Calculated properties

At the BLYP level, cubic calcium titanium oxide [Pm$\bar{3}$m] (at 8 GPa) shows a V/N of 12 Å³ per atom. Experimentally, CaTiO3 (Pnma) at ambient pressure has a volume of 11.17 Å³/atom (diffraction).
According to SevenNet-0 (machine-learned potential), CeO [Fm-3m] (-1% biaxial strain in the (111) plane) (remark: without LO-TO splitting) has a maximum zone-center phonon frequency (no LO-TO splitting) of 262 cm⁻¹.
According to rVV10, AlGaIn4P6 [Cm, no. 8] (uniaxial strain ∥ [100]: -1.5%) has a conduction-band effective mass of 0.09 m0.
According to PBEsol, PtNi3Si4 [R3] has a density of states N(E) averaged over approximately E$_F$ ± 0.2 eV of 0.388 states/eV per atom.
At the LDA level, NiZnO$_2$ [C2/m] (remark: not the ground state) shows a total magnetic moment per atom of 0.0 μ_B/atom.
According to PBE, rock-salt hafnium mononitride has a V/N of 12 Å³ per atom. Experimentally, HfN (Fm-3m) has a volume of 11.53 Å³/atom (diffraction).
According to HSE06, cubic perovskite HgCsF$_3$ [Pm$\bar{3}$m] has a calculated lowest direct band-gap energy E$_{dir}$ of 4.853 eV.
At the MACE-MPA-0 (machine-learned potential) level, MnNiAs [Pmm2] shows a lowest zone-centre optic mode frequency (negative when imaginary) of 60.68 cm⁻¹.
At the r²SCAN+rVV10 level, ordered Ni$_2$Ge$_{0.5}$Si$_{0.5}$ [P$\bar{6}$m2] shows a V/N of 11 Å³ per atom.
At the r²SCAN+rVV10 level, lanthanum aluminum oxide [P3m1] shows a V/N of 13 Å³ per atom. As measured, LaAlO3 (Pm-3m) has a volume of 11.11 Å³/atom (diffraction).
At the rVV10 level, AsSb$_3$ [Cm] (-0.5% biaxial strain in the (100) plane) (remark: doubtful) shows a density of states N(E) averaged over approximately E$_F$ ± 0.2 eV of 0.104 states/eV per atom.
At the PBE level, MgCdF4 [Cmmm] (+3% biaxial strain in the (010) plane, other dimensions held) shows an E$_{strain}$ of 15.13 meV/atom and a mean in-plane stress σ$_∥$ (positive = tensile) of 6.043 GPa.